* Zr6C2O3N (C2/m): r2SCAN stiffness coefficient c$_{44}$ 132 GPa, stiffness coefficient c$_{55}$ 130 GPa, stiffness coefficient c$_{66}$ 117 GPa, stiffness coefficient c$_{15}$ -31.4 GPa, stiffness coefficient c$_{25}$ 30.4 GPa, stiffness coefficient c$_{35}$ 1.5 GPa
* monoclinic CuTi$_{2}$Si$_{2}$ (C2/m, #12): r2SCAN volume-normalised absorption cross-section of a small spherical particle in water over 400–700 nm 14 μm²/μm³, volume-normalised absorption cross-section of a small spherical particle in water over 700–1350 nm 5.3 μm²/μm³
* Rb2PbUTe4 (P2/m): r2SCAN+rVV10 d$_{NN}$(U–Te) 3.03 angstrom, d$_{NN}$(Pb–Te) 3.24 angstrom, d$_{NN}$(Rb–Te) 3.56 angstrom
* tetragonal Al$_{2}$PdCr (P4/mmm, #123): r2SCAN imaginary part of the interband dielectric function at 3 eV 15, imaginary part of the interband dielectric function at 5 eV 8.2
* tetragonal TlCsGeTe$_{5}$ (I4/mcm, #140): r2SCAN+rVV10 calculated smallest same-k valence-to-conduction gap with SOC 0.11 eV
* orthorhombic ScSrPO (Pmc2$_{1}$, #26): r2SCAN convex hull distance ΔE$_{hull}$ 105 meV/atom, E$_{coh}$ per atom 5.34 eV per atom, density ρ 3.14 g/cc
* rhombohedral Mo$_{2}$WV$_{2}$ (R$\bar{3}$m, #166): r2SCAN (remark: metallic, and in good metals electrons carry most of the heat) Wiedemann–Franz electronic thermal conductivity at 300 K 100 W/m·K, B/G 2.66, speed of sound (longitudinal) 5.91 km/s, shear wave velocity 2.96 km/s, average acoustic velocity 3.32 km/s, Debye characteristic temperature 403 K, minimum phonon thermal conductivity 1.1 W/m·K
* tetragonal In$_{7}$Pt$_{2}$Ca (I4/mmm, #139): r2SCAN stiffness coefficient c$_{11}$ 95.1 GPa, stiffness coefficient c$_{12}$ 53.7 GPa, stiffness coefficient c$_{13}$ 46.0 GPa, stiffness coefficient c$_{33}$ 106 GPa, stiffness coefficient c$_{44}$ 25.9 GPa, stiffness coefficient c$_{66}$ 31.7 GPa
* monoclinic AuBaSb$_{3}$ (P2$_{1}$/m, #11): r2SCAN+rVV10 atomic volume 29 A^3/atom
* monoclinic SnHfS$_{4}$ (P2/m, #10): r2SCAN+rVV10 calculated smallest same-k valence-to-conduction gap with SOC 1.09 eV
* tetragonal Cd$_{2}$TlK$_{2}$F$_{7}$ (I4/mmm, #139): r2SCAN r2SCAN band gap before spin-orbit correction 4.55 eV
* AgPaVS4 (Imma): r2SCAN average partial charge on silver by Bader partitioning 0.47 e, average partial charge on protactinium by Bader partitioning 2.31 e, average partial charge on vanadium by Bader partitioning 1.38 e, average partial charge on sulfur by Bader partitioning -1.04 e
* monoclinic GaMg$_{3}$Ca$_{2}$ (Cm, #8): r2SCAN atomic volume 27 A^3/atom
* triclinic C$_{31}$H$_{16}$BF$_{13}$N$_{2}$ (P1, #1): r2SCAN+rVV10 electron density-of-states effective mass 6.8 m_e, effective density of states in the conduction band at 300 K 4.5e+20 cm⁻³, energy separation to the next conduction band 1.61 eV, m$_{h}$* 7.8 m_e, m$_{h}$* (DOS) 5.3 m_e, effective density of states in the valence band at 300 K 3.1e+20 cm⁻³
* hexagonal Cr$_{3}$TeO$_{8}$ (P6$_{3}$mc, #186): r2SCAN+U shifted to the HSE06 gap refractive index at 589 nm (E ⊥ c) 1.30, refractive index n$_{c}$ at 589 nm 2.04
* elpasolite cesium sodium gadolinium chloride: r2SCAN+rVV10 occupied Cl 3p band centre relative to the VBM -0.95 eV
* orthorhombic FeWSc (Imma, #74): r2SCAN DOS at E$_{F}$ with SOC 0.72 per eV per atom, cohesive energy E$_{c}$ including the spin-orbit interaction 5.35 eV per atom
* tetragonal Rh$_{4}$YLaGe$_{4}$ (P4/mmm, #123): r2SCAN imaginary part of the interband dielectric function at 0.5 eV 53, imaginary part of the interband dielectric function at 0.75 eV 33, imaginary part of the interband dielectric function at 1 eV 30, imaginary part of the interband dielectric function at 1.25 eV 22, imaginary part of the interband dielectric function at 1.5 eV 18, imaginary part of the interband dielectric function at 2 eV 16
* orthorhombic OsCs$_{2}$Br$_{2}$F$_{4}$ (Fmmm, #69): r2SCAN+rVV10 net magnetization 0.0 μB/atom
* monoclinic CsCN$_{5}$ (P2$_{1}$/c, #14): r2SCAN stiffness coefficient c$_{44}$ 6.2 GPa, stiffness coefficient c$_{55}$ 7.2 GPa, stiffness coefficient c$_{66}$ 13.7 GPa, stiffness coefficient c$_{15}$ 3.1 GPa, stiffness coefficient c$_{25}$ 2.4 GPa, stiffness coefficient c$_{35}$ 3.5 GPa
* rhombohedral Zn$_{8}$Pt$_{6}$Mg (R$\bar{3}$, #148): r2SCAN atomic volume 16 A^3/atom
* monoclinic MnSb$_{2}$S$_{4}$ (C2/m, #12): r2SCAN+rVV10 shifted to the HSE06 gap long-wavelength refractive index 2.86, electronic contribution to the dielectric constant 8.17, real part of the complex refractive index at 589 nm 3.23, long-wavelength refractive-index anisotropy 0.347, birefringence (λ = 589 nm) 0.457, photon energy at which the direct absorption coefficient reaches 1 μm⁻¹ 2.33 eV
* Ga2Te5 (Cmc21): HSE06 calculated E$_{g}$ (direct) 1.34 eV, bandgap calculated with spin–orbit coupling (SOC) 1.15 eV; vs measured: Ga2Te5 (I4/m): smallest direct gap = 1.36 eV (film, optical absorption corrected for scattering)
* SrSe3 (Pc): r2SCAN+rVV10 shifted to the HSE06 gap calculated E$_{onset}$ − E$_{g}$ 0.09 eV, photon energy at which the direct absorption coefficient reaches 10 μm⁻¹ 1.89 eV, ideal PCE at 0.5 μm absorber thickness (direct transitions only) 30.8 %
* orthorhombic AgCs$_{2}$Br$_{3}$ (Pnma, #62): r2SCAN+rVV10 average partial charge on cesium by Bader partitioning 0.84 e, average partial charge on silver by Bader partitioning 0.43 e, average partial charge on bromine by Bader partitioning -0.70 e
* orthorhombic Ga$_{3}$In$_{8}$Ag$_{2}$ (Cmmm, #65): r2SCAN plasma energy ħω_p 5.89 eV, RMS Fermi velocity 9.16 ×10⁵ m/s, ρ$_{0}$ × λ 13.8 ×10⁻¹⁶ Ω m², lowest Drude plasma frequency 5.57 eV, ħω_p (max) 6.27 eV, figure of merit ρλ along the optimal transport axis 12.4 ×10⁻¹⁶ Ω m²
* Ir4PdAl5 (P4/mmm): r2SCAN number of 5d electrons per iridium atom in filled states 8.2, centre of gravity of the occupied Ir 5d states with respect to the Fermi energy -3.92 eV, number of 4d electrons per palladium atom in filled states 9.4, centre of gravity of the occupied Pd 4d states with respect to the Fermi energy -4.14 eV, number of 3p electrons per aluminum atom in filled states 2.1, centre of gravity of the occupied Al 3p states with respect to the Fermi energy -5.29 eV
* Ba2Ag12Al5 (R-3m): r2SCAN partial DOS of Ba 5d states at E$_{F}$ per eV and Ba atom 0.87, partial DOS of Ag 4d states at E$_{F}$ per eV and Ag atom 0.053, partial DOS of Al 3p states at E$_{F}$ per eV and Al atom 0.39
* Li2YbGeOS3 (Cm): r2SCAN average partial charge on lithium by Bader partitioning 0.89 e, average partial charge on ytterbium by Bader partitioning 1.59 e, average partial charge on germanium by Bader partitioning 1.66 e, average partial charge on oxygen by Bader partitioning -1.42 e, average partial charge on sulfur by Bader partitioning -1.20 e
* CaIr6Ga12 (R-3m): r2SCAN DOS at E$_{F}$ with SOC 0.32 per eV per atom
* triclinic Cu$_{3}$BrF$_{4}$ (P$\bar{1}$, #2): r2SCAN+U number of 3d electrons per copper atom in filled states 9.4, occupied Cu 3d band centre relative to the VBM -3.55 eV, number of 4p electrons per bromine atom in filled states 5.5, occupied Br 4p band centre relative to the VBM -3.54 eV, number of 2p electrons per fluorine atom in filled states 5.7, occupied F 2p band centre relative to the VBM -5.23 eV
* tetragonal Sn$_{3}$PtBa (I4mm, #107): r2SCAN atomic volume 27 A^3/atom